| Crystal | Symmetry | System | Method | Remark | Calculated band gap [eV] | measured |
|---|---|---|---|---|---|---|
| HgPbTe2 | R3m, #160 | 2D sheet, 2 layers | PBE+D3(BJ) | - | 0.37 | - |
| ordered Cs0.5Li1.5S | P-3m1, #164 | - | GW (G₀W₀@PBE) | - | 4.48 | - |
| ordered Ga0.75Al0.25P | I-42m, #121 | - | revPBE+D3(BJ) | - | 1.67 | - |
| CuInSeS | Cc | (010) surface, 8.0 Å film | PBEsol | - | 0.72 | bulk CuInSeS (I-42d): band gap = 1.25 eV (powder, diffuse reflectance) |
| Br6Cs2GeSn | P4/mmm, #123 | - | HSE06 | - | 0.29 | Br6Cs2GeSn (alloy, Pm-3m): band gap = 1.9 eV (diffuse reflectance) |
| (110) AgPb surface | Pm-3m, #221 | 10.3 Å film | r²SCAN | - | 0.00 | - |
| NbC (niobium(IV) carbide) | - | (001) surface slab, about 11 Å thick, with Mo for the outermost Nb | r²SCAN | - | 0.00 | - |
| (11-20) LiS2Sc surface | P-6m2, #187 | 17.4 Å film | HSE03 | - | 2.02 | - |
| (11-20) CIn2S surface | P3m1, #156 | 7.6 Å film | HSE03 | - | 1.00 | - |
| (11-20) anti-CdCl2-type cesium monoxide surface | - | 10.3 Å film | r²SCAN | - | 1.09 | Cs2O (R-3m): band gap = 2.0 eV (n-type) |
| (110) zinc-blende indium mononitride surface | - | 3.5 Å film | PBE | - | 1.16 | bulk InN (zincblende, F-43m): band gap = 0.61 eV (direct) |
| (11-20) CdPbTe2 surface | R-3m, #166 | 6.6 Å film | PBEsol | doubtful: the gap is so narrow that the bands may be crossed or inverted | 0.05 | - |
| BP (boron monophosphide) | - | (110) surface slab, about 10 Å thick, with As for the outermost P | HSE06@PBE | - | 1.28 | - |
| As3Ga2In4P3 | P1, #1 | - | LDA | - | 0.16 | - |
| (001) ordered W0.5Mo0.5 surface | P21/m, #11 | 20.5 Å film | PBEsol | - | 0.00 | - |
| As2Se3 | C2/m | - | rev-vdW-DF2 | - | 0.52 | As2Se3 (amorphous): optical gap = 1.73 eV (300 K, bulk glass) |